First-principles data

tetragonal Mn$_{2}$AlIn (P4/mmm) by r2SCAN => average DOS within approximately ±0.4 eV of the Fermi level 0.576 states/eV per atom, spin polarisation in the vicinity of the Fermi level -45.73 %, highest zone-center phonon frequency of the computed cell 289.0 cm⁻¹, largest single-site spin moment (m$_{max}$) 3.631 Bohr magnetons, mixing energy relative to MnAl and MnIn in the P4/mmm structure 70.11 meV per atom
KIn2ClBr2 (I4/mmm) by GW (G0W0@r²SCAN) => computed band gap 2.91 eV
trigonal Hf$_{2}$N$_{2}$Se (P-3m1) by PBEsol => orientationally averaged refractive index in the long-wavelength limit 3.136
rhombohedral Mg$_{2}$CdZn$_{2}$O$_{5}$ (R-3m), +1.5% uniaxial deformation along [1-100] by r2SCAN (remark: doubtful: the result may have an error that comes from the set-up or the analysis) => κ$_{l}$,avg (300 K) 6.065 W m-1 K-1, in-plane (⊥ c) lattice thermal conductivity at 300 K 6.840 W m-1 K-1, κ$_{L}$,c(300 K) 4.514 W m-1 K-1, directionally averaged lattice thermal conductivity at 300 K without isotope scattering 6.160 W m-1 K-1
rhombohedral ZnSnAs$_{2}$ (R3m) by OFR2 => average volume per atom 24.8 Å³/atom; vs measured: ZnSnAs2 (I-42d): volume = 25.04 Å³/atom (diffraction)
tetragonal Al$_{2}$SiTe (I-42d) by PBE0 => computed band gap 2.23 eV
Pb5S4Te (R-3m), +1% biaxial strain in the (11-20) plane by PBEsol (remark: without LO-TO splitting) => highest Γ-point phonon frequency 224 cm⁻¹
Mo2ReSSe5 (Cm) by optB86b-vdW => computed band gap 0.00 eV
tetragonal CsCdBi (P4/nmm) by LDA => average volume per atom 35.4 Å³/atom
hexagonal HfMoSe₂Te₂ (P6̄m2, #187), in the TiMoSe₂Te₂ lattice by rVV10 => average DOS within approximately ±0.2 eV of the Fermi level 0.616 states/eV per atom
monoclinic MoSTe (C2/m) by r²SCAN+rVV10 => computed band gap 0.00 eV
hexagonal SrHOI (P6$_{3}$mc), under an applied pressure of 1.5 GPa by HSE06 => computed smallest direct gap 4.779 eV
KZnP (P4/nmm) by r2SCAN => average volume per atom 22.4 Å³/atom; vs measured: KZnP (P63/mmc): volume = 24.48 Å³/atom (diffraction)
trigonal Sn$_{2}$SiC (P3m1), +2% uniaxial deformation along [0001] by r2SCAN (remark: without LO-TO splitting) => highest Γ-point phonon frequency 526 cm⁻¹
BaCaS4 (P2/c) by MACE-MPA-0 (machine-learned potential) => E$_{f}$ -1.33 eV atom⁻¹
trigonal BeCd$_{3}$Te$_{4}$ (P3m1) by SCAN0 => computed smallest direct gap 2.585 eV
monoclinic SrLaAu$_{2}$Sn$_{2}$ (C2/m) by PBEsol => average volume per atom 26.1 Å³/atom
cubic Au$_{6}$BSn$_{2}$ (Fm-3m) by GAM => average volume per atom 19.3 Å³/atom
Si4GeC3 (P-43m), -1.6% biaxial strain in the (001) plane by PET-MAD-S 1.6 (machine-learned potential) => frequency of the lowest Γ-point optical mode (negative values denote imaginary frequencies) 230.6 cm⁻¹
IBr (P21/c), on the lattice of ICl by r²SCAN+D3(BJ) => computed smallest direct gap 1.852 eV
PbNb2O6 (C2/m) by SevenNet-l3i5 (machine-learned potential) => E$_{f}$ -2.29 eV atom⁻¹
tetragonal HgZn$_{4}$Te$_{5}$ (I-4m2) by r2SCAN => E$_{f}$ -0.48 eV atom⁻¹
tetragonal TaRhCoZn (I-4m2) by r2SCAN => average DOS within approximately ±0.2 eV of the Fermi level 0.337 states/eV per atom, average v$_{F}$ 5.533 10⁵ m/s
Sr3Al2O6 (I4/mmm), +0.8% biaxial strain in the (001) plane by PBEsol => computed smallest direct gap 2.307 eV; vs measured: unstrained Sr3Al2O6 (Pa-3): band gap = 6.3 eV
YAgTe2 (P-3m1) by LDA (remark: doubtful: the gap is so narrow that the bands may be inverted) => hole effective mass (harmonic mean over directions) 0.180 mₑ
tetragonal Y$_{2}$AsN (P4/mmm) by optB88-vdW => frequency of the lowest Γ-point optical mode (negative values denote imaginary frequencies) -178.7 cm⁻¹
Pt3SeS5 (R3) by MS2 (remark: doubtful: it includes the strain energy of another functional's geometry) => E$_{f}$ -0.34 eV atom⁻¹
tetragonal LaIrSiP (P4/nmm) by OFR2 (remark: doubtful: the cell isn't fully relaxed) => average volume per atom 19.6 Å³/atom
orthorhombic TiMo$_{5}$AlAg (Pmm2) by PET-MAD-S 1.6 (machine-learned potential) => bulk modulus B$_{0}$ 178 GPa
orthorhombic PtNO$_{2}$F$_{6}$ (Cmmm), under an applied pressure of 2 GPa by r²SCAN+D3(BJ) => frequency of the lowest Γ-point optical mode (negative values denote imaginary frequencies) -251.6 cm⁻¹
hexagonal Mg$_{3}$Cu$_{2}$Ag$_{3}$ (P-62m), with the lattice vectors of Mg$_{3}$Pd$_{2}$Ag$_{3}$ by LDA (VWN) => average DOS within approximately ±0.2 eV of the Fermi level 0.324 states/eV per atom
rhombohedral HfZrSnS$_{6}$ (R3), under an applied pressure of 0.5 GPa by r²SCAN+D3(BJ) => frequency of the lowest Γ-point optical mode (negative values denote imaginary frequencies) 48.94 cm⁻¹